Simulation summary

[DFT-LDA] Mo2S3Se in Imm2, orthorhombic: theoretical widest gap in the density of states around E_F = 0.731 eV, theoretical energy of the lowest unoccupied state relative to the highest occupied state = 0.731 eV; vs measured: Mo2S3Se (alloy, P63/mmc): optical gap 1.79 eV (1 layer, photoluminescence)
[SevenNet-l3i5 (machine-learned potential)] hexagonal La2O3 in P-3m1, neutral O vacancy (4-fold site), 30-atom cell, La-rich: defect formation energy = 0.64 eV